Crystal & Space group & Case & Theory & Remark & Result & experiment \\
\hline
monoclinic GaAl3 & C2/m & - & DFT (PBE) & - & density of states within about 0.4 eV of the Fermi level 0.386 states/eV per atom & - \\
orthorhombic InAlP2 (0 1 0) surface & Pmc21 & thickness t = 13.8 Å & DFT (PBEsol) & - & mean distance to the nearest neighbour 2.411 Å; distance between the film's outermost nuclei 11.86 Å; shortest distance between two atoms 2.384 Å & - \\
β-tin nitride & P63/m & - & DFT (PBEsol) & doubtful: the gap is so narrow that the bands may be crossed or inverted & calculated band gap 0.12 eV & Sn3N4 (Fd-3m): band gap 1.6 eV (powder, soft X-ray absorption and emission spectroscopy) \\
tetragonal ZrTiCu2 & P4/mmm & - & MACE-MPA-0 (machine-learned potential) & - & lowest optical phonon at the zone centre (negative if imaginary) 95.02 cm⁻¹ & - \\
silicon & - & N on a lattice site (NSi), sublattice concentration 1/54 & AM05 & doubtful: it includes the strain energy of another functional's geometry & substitution energy 1.10 eV & - \\
tetragonal SnCuO2 & P4mm & 2D sheet, 2 monolayers & DFT (LDA) & doubtful & density of states within about 0.2 eV of the Fermi level 0.424 states/eV per atom & - \\
cubic aluminum phosphide (1 1 0) surface & - & thickness t = 7.7 Å & PET-OMat-S (machine-learned potential) & - & surface energy 0.88 J/m² & - \\
trigonal FeCo3Pd2 & P3m1 & Cu-on-Fe substitution (CuFe) (next to 6 Fe and 6 Pd), Cu doping level: 25% & DFT (PBEsol) & - & lattice constant a 2.598 Å; lattice constant c 24.86 Å; mean distance from the doped site to its 12 nearest neighbours 2.619 Å; change in volume per atom -0.059 % & - \\
tetragonal gallium bismuthide (0 0 1) surface & P4/nmm & thickness t = 4.7 Å & DFT (LDA) & doubtful: it includes the strain energy of another functional's geometry & surface energy 0.39 J/m² & - \\
LaRu3B2 & P6/mmm & Y substituting for La, 25% Y & DFT (LDA) & - & density of states within about 0.4 eV of the Fermi level 0.724 states/eV per atom & - \\
tetragonal CoCuAl2 & P4/mmm & neutral antisite Cu on the Al sublattice (CuAl), 32-atom host supercell, chemical potentials taken from the elemental phases & SevenNet-0 (machine-learned potential) & - & defect formation energy 0.74 eV & - \\
orthorhombic Ga2AlAs3 (1 0 0) surface & Imm2 & thickness t = 4.1 Å & PBEsol+D3(BJ) & - & calculated band gap 1.75 eV & - \\